Computed values

CuBeGaCl6 [No. 9] / r²SCAN / volume 33 Å³ per atom
TlCaCl3 (thallium calcium chloride) [No. 62] / r²SCAN+rVV10 / volume 28 Å³ per atom
KHgSbS3 [No. 14] / r²SCAN+rVV10 / volume 27 Å³ per atom [experimental value: KHgSbS3 (C2/c): volume 26.51 Å³/atom (diffraction)]
Ti2Fe3OsSi2 [No. 160] / r²SCAN / volume 12 Å³ per atom
LaScGa [No. 139] / GGA-PBE / volume 27 Å³ per atom
FeCo2Ni3P3 [No. 38] / r²SCAN / volume 11 Å³ per atom
K2CuScCl6 [No. 146] / rev-vdW-DF2 / volume 26 Å³ per atom
Pt11Zn5 [P2/m] / r²SCAN / volume 15 Å³ per atom
CsKSi2H6 [No. 166] / r²SCAN / volume 21 Å³ per atom
CaP2O4F4 [No. 15] / r²SCAN / volume 14 Å³ per atom
Ta2O5 (tantalum pentoxide) [No. 141] / GGA-PBEsol / volume 14 Å³ per atom [experimental value: Ta2O5 (Pmmm): volume 12.73 Å³/atom (diffraction)]
Li3AgO2 [No. 72] / r²SCAN / volume 10 Å³ per atom
AlHF2 [No. 9] / r²SCAN / volume 10 Å³ per atom
HgF2 (mercuric fluoride) [No. 164] / rev-vdW-DF2 / volume 15 Å³ per atom [experimental value: HgF2 (Fm-3m): volume 14.17 Å³/atom (diffraction)]
Ce3Pa17 [No. 123] / r²SCAN / volume 24 Å³ per atom
Na3AgS2 [Ibam] / r²SCAN / volume 23 Å³ per atom [experimental value: volume 23.06 Å³/atom (diffraction)]